DFT results

- BN2Sc (space group No. 8): DFT-PBE (remark: without LO-TO splitting) highest zone-center phonon frequency 1720 cm-1
- La2Hg (space group P63/mmc): PET-OMAD-S (machine-learned potential) (remark: doubtful: it relaxed to a cell whose proportions differ from the given one's by over 8%; without LO-TO splitting) highest zone-center phonon frequency 97 cm-1
- hexagonal lanthanum oxide (space group No. 164), +3% (0001) biaxial strain: PBE+D3(BJ) (remark: without LO-TO splitting) highest zone-center phonon frequency 428 cm-1; vs expt.: unstrained La2O3 (P-3m1): highest zone-centre phonon = 408 cm⁻¹ (single crystal, Raman spectroscopy)
- Mo4SeS7 (space group Cm): MACE-MPA-0+D3(BJ) (machine-learned potential) (remark: without LO-TO splitting) highest zone-center phonon frequency 484 cm-1
- hexagonal close-packed lanthanum, -1.6% (0001) biaxial strain: DFT (LDA) (remark: without LO-TO splitting) highest zone-center phonon frequency 84 cm-1
- Al4AsP2Sb (space group No. 111), [110] axis strained uniaxially by -3.6%: DFT (LDA) (remark: without LO-TO splitting) highest zone-center phonon frequency 417 cm-1
- Pb4SSeTe2 (space group No. 8): PET-OMAD-S (machine-learned potential) (remark: without LO-TO splitting) highest zone-center phonon frequency 178 cm-1
- S4SnTi (space group No. 164), +2.4% biaxial strain in (0001), no Poisson relaxation: PET-MAD-S 1.6+D3(BJ) (machine-learned potential) (remark: without LO-TO splitting) highest zone-center phonon frequency 369 cm-1
- hexagonal close-packed silver: GFN1-xTB (tight binding) (remark: without LO-TO splitting) highest zone-center phonon frequency 163 cm-1
- lithium oxide (space group No. 224): PBEsol+SOC (remark: without LO-TO splitting) highest zone-center phonon frequency 740 cm-1; vs expt.: Li2O (antifluorite, Fm-3m): highest zone-centre phonon = 520 cm⁻¹ (powder, Raman spectroscopy)
- rubidium chloride (space group No. 194): DFT (LDA) (remark: without LO-TO splitting) highest zone-center phonon frequency 155 cm-1; vs expt.: RbCl (Fm-3m): highest zone-centre phonon = 118 cm⁻¹ (film, far-infrared transmission)
- ordered In0.5Al0.5N (space group No. 156), +1.6% biaxial strain in (0001), no Poisson relaxation: DFT-PBEsol (remark: without LO-TO splitting) highest zone-center phonon frequency 680 cm-1
- TiPdSn (space group F-43m), on the lattice of HfPdSn: DFT-PBEsol (remark: without LO-TO splitting) highest zone-center phonon frequency 189 cm-1
- CaF2 (space group Fm-3m), -3% biaxial strain in the (001) plane: DFT-PBEsol (remark: without LO-TO splitting) highest zone-center phonon frequency 359 cm-1; vs expt.: unstrained CaF2 (fluorite, Fm-3m): highest zone-centre phonon = 323 cm⁻¹ (single crystal, 300 K, Raman spectroscopy)
- GeMoPd (space group No. 189): MACE-MPA-0 (machine-learned potential) (remark: doubtful: it relaxed to a cell whose proportions differ from the given one's by over 8%; without LO-TO splitting) highest zone-center phonon frequency 241 cm-1
- GeSi2 (space group No. 164), +2% biaxial strain in (0001), no Poisson relaxation: DFT-r2SCAN (remark: without LO-TO splitting) highest zone-center phonon frequency 486 cm-1